DFT results

The (100) face of Mg$_{3}$SSe$_{2}$ (Immm) (slab thickness = 3.8 Å) was studied in HSE06, where its surface energy equals 0.56 J/m².
The (010) face of Zr$_{2}$Pt$_{2}$Ga (C2/c) (slab thickness = 8.4 Å) was studied in r2SCAN+SOC (remark: doubtful: it includes the strain energy of another functional's geometry), where its surface energy equals 1.83 J/m².
Within PBEsol, Ni$_{5}$Ga$_{2}$Si (I4/mmm) (remark: doubtful: the average over energy may be far from the value at the Fermi level itself, and can even change the other way) is found to have a density of states within about 0.4 eV of the Fermi level of 0.589 states/eV per atom.
Within HSE06, Mn$_{2}$ZnC (P6$_{3}$/mmc) is found to have a largest spin moment on one atom of 3.010 μB.
Substitutional Bi on the S site (site 1 of 5) in a sheet of TiSn$_{4}$S$_{5}$Se$_{5}$ (1 out of 10) was studied in LDA (remark: doubtful), where its work function equals 5.03 eV.
Within r²SCAN, substitutional As on the Si site (site 1 of 3) in ZrTi$_{2}$Pt$_{3}$Si$_{3}$ (P3m1) (1 out of 12) is found to have a substitution energy of 1.03 eV.
Within HSE06, substitutional Si on the B site (site 2 of 2) in Ba$_{5}$B$_{4}$O$_{10}$F$_{2}$ (C2/c) (1 out of 8) is found to have a computed widest gap near the Fermi level of 2.639 eV, a computed gap between filled and empty levels of 2.639 eV, a net spin moment of the cell of 1 μB and a largest spin moment on one atom of 0.087 μB.
Within r²SCAN, NaIn3 (Pm-3m) is found to have a lattice constant a of 4.650 Å.
Pd$_{14}$AuBi (P4/mmm) was studied in N12, where its density of states within about 0.4 eV of the Fermi level equals 1.399 states/eV per atom.
Substitutional Bi on the S site in PtRh$_{2}$S$_{4}$ (I4$_{1}$/amd) (1 out of 16) was studied in HSE06, where its density of states within about 0.4 eV of the Fermi level equals 0.321 states/eV per atom.
ordered Hg$_{0.4}$Zn$_{0.6}$Se$_{0.2}$S$_{0.6}$Te$_{0.2}$ (Pm) was studied in Stillinger-Weber (force field), where its volume equals 24.3 Å³ per atom.
FrYPo$_{2}$ (P6$_{3}$/mmc) was studied in PBEsol, where its shear modulus (Hill average) equals 14.60 GPa, its Young's modulus (Hill average) equals 36.97 GPa, its elastic constant C11 equals 40.86 GPa and its elastic constant C12 equals 16.79 GPa.
A neutral Co monovacancy in CrCoPt$_{2}$ (P4/mmm) (32-atom simulation cell) was studied in PBEsol (remark: doubtful), where its density of states within about 0.4 eV of the Fermi level equals 1.021 states/eV per atom, its spin polarisation near the Fermi level equals 76.81 %, its net spin moment of the cell equals 10.4 μB and its largest spin moment on one atom equals 2.625 μB.
A neutral Mg monovacancy in BaMgAg (P4/nmm) (24-atom simulation cell) was studied in r²SCAN, where its mean outward shift of the defect site's first shell of neighbours equals 0.096 Å and its largest shift of a host atom equals 0.106 Å.
Within PBEsol, Cs$_{2}$TeO$_{4}$ (I4/mmm) is found to have a volume of 18.0 Å³ per atom.
A two-dimensional structure of ZrPtSSe$_{3}$ (Pm) (2 monolayers) was studied in rVV10 (remark: doubtful), where its ionization potential equals 5.44 eV.
Substitutional Au on the Pt site in L12 Fe$_{3}$Pt (1 out of 8) was studied in r2SCAN+rVV10, where its density of states within about 0.4 eV of the Fermi level equals 0.842 states/eV per atom, its spin polarisation near the Fermi level equals -74.61 %, its net spin moment of the cell equals 73.86 μB and its largest spin moment on one atom equals 3.074 μB.
A neutral Zn monovacancy in Fr$_{4}$ZnP$_{2}$ (R$\bar{3}$m) (supercell size: 28 atoms, reference: pure elements) was studied in r²SCAN, where its defect formation energy equals 2.76 eV.
Within r2SCAN+rVV10, substitutional Sb on the Al site in Ti$_{3}$AlC$_{2}$ MAX phase (1 out of 8) is found to have a substitution energy of -0.69 eV.
Within r2SCAN+D3(BJ)-ATM, the (010) face of SrRh$_{2}$B$_{2}$ (Fddd) (slab thickness = 4.7 Å) is found to have a surface energy of 1.66 J/m².
Within HSE06, the (010) face of Ir$_{2}$MnTe$_{6}$ (C2/m) (slab thickness = 5.9 Å) is found to have a net moment of 0.41 μB per atom.
Within r²SCAN, a neutral S-on-Sn antisite defect (next to 2 Se and 4 Te) in ordered SnS$_{0.5}$Se$_{0.5}$Te (C2/m) (supercell size: 36 atoms, reference: pure elements) is found to have a defect formation energy of 1.80 eV.
Within PBEsol, Ir$_{2}$Co$_{2}$NiAl$_{5}$ (P2/m) is found to have a density of states within about 0.2 eV of the Fermi level of 0.415 states/eV per atom, a shear modulus (Hill average) of 104.0 GPa, a Young's modulus (Hill average) of 267.6 GPa, a Poisson's ratio (Hill average) of 0.286, a longitudinal speed of sound in a polycrystal of 6.073 km/s and a transverse speed of sound in a polycrystal of 3.323 km/s.
Substitutional Co on the Ga site in InGaZnO$_{4}$ (R3m) (1 out of 4) was studied in r2SCAN+rVV10, where its computed widest gap near the Fermi level equals 0.820 eV and its computed gap between filled and empty levels equals 0.820 eV. In the lab, undoped InGaZnO4 (R-3m) shows a band gap of 3.27 eV (powder, optical gap).
Within PBEsol, Au substituting for Ni (next to 3 Fe and 9 Ni) in FeNi4 (R-3m) (1 in 28) is found to have a density of states within about 0.4 eV of the Fermi level of 1.294 states/eV per atom, a spin polarisation near the Fermi level of -52.97 %, a net spin moment of the cell of 34.35 μB and a largest spin moment on one atom of 2.494 μB.
Si substituting for As in NiAs-type AlAs (P63/mmc) (1 in 36) was studied in r²SCAN, where its density of states within about 0.4 eV of the Fermi level equals 0.212 states/eV per atom.
Within r2SCAN+SOC, Ba$_{5}$Sr$_{4}$ (I4/mmm) is found to have a computed band gap of 0.00 eV.
Mg$_{2}$AsN$_{3}$ (Cmc2$_{1}$) was studied in HSE06, where its lattice constant a equals 9.922 Å, its lattice constant b equals 5.739 Å and its lattice constant c equals 5.021 Å.
Within MACE-MPA-0 (machine-learned potential), HfTiNiSi$_{2}$ (Pmc2$_{1}$) is found to have a shear modulus (Hill average) of 86.74 GPa, a Young's modulus (Hill average) of 220.4 GPa, a highest zone-centre vibration of the computed cell of 378.6 cm⁻¹, an energy of mixing from Ti2NiSi2 and Hf2NiSi2 in the P4/mbm structure of -0.035 meV/atom, a Poisson's ratio (Hill average) of 0.271 and a longitudinal speed of sound in a polycrystal of 5.983 km/s.
Within PET-OMat-S (machine-learned potential), Mg substituting for Ag in PtAg3 (Pm-3m) (1 in 24) is found to have a substitution energy of -1.44 eV.
The (110) surface of W (Pm-3n) (15.1 Å film) was studied in MACE-MPA-0 (machine-learned potential), where its surface energy equals 3.42 J/m². Experiment gives W (Im-3m) a mean surface energy of 3 J/m².
Within PBEsol, the (110) face of Pt$_{4}$Ni (I4/m) (slab thickness = 8.6 Å) is found to have a surface energy of 2.49 J/m².